DFT results

EuGa3Nb12O35F (P1) was studied in r2SCAN, where its atomic volume equals 12.1 Å³/atom.
Y<sub>5</sub>Au<sub>2</sub>Bi (I4/mcm) was studied in r2SCAN+rVV10, where its atomic volume equals 26.8 Å³/atom.
Mg<sub>12</sub>TeS<sub>11</sub> (P2/m) was studied in r2SCAN, where its atomic volume equals 18.3 Å³/atom.
InMoAs22Te12Se24 (Pm) was studied in r2SCAN+rVV10, where its atomic volume equals 26.1 Å³/atom.
Mo<sub>2</sub>NiPt<sub>3</sub> (Pmmm) was studied in r2SCAN, where its atomic volume equals 14.4 Å³/atom.
ordered In<sub>0.9375</sub>Ga<sub>0.0625</sub>N (P3m1) was studied in r2SCAN+rVV10, where its atomic volume equals 15.2 Å³/atom.
Within r2SCAN, Ag<sub>2</sub>GeS<sub>3</sub> (Cmc2<sub>1</sub>) is found to have an atomic volume of 22.4 Å³/atom. In the lab, it shows a volume of 22.06 Å³/atom (diffraction).
LiSr<sub>4</sub>BiTe<sub>3</sub> (P-3m1) was studied in r2SCAN+rVV10, where its atomic volume equals 34.5 Å³/atom.